Calculated properties

r2SCAN gives ZrTiO$_{4}$ in C2/c a B$_{0}$ of 224 GPa. Experimentally, ZrTiO4 (columbite-type (alpha-PbO2), disordered cations, Pbcn) has a bulk modulus of 144 GPa (ceramic, 300 K, high-pressure x-ray diffraction).

r2SCAN predicts that Li$_{4}$SeO$_{5}$ in C2/c has a B$_{0}$ of 75 GPa.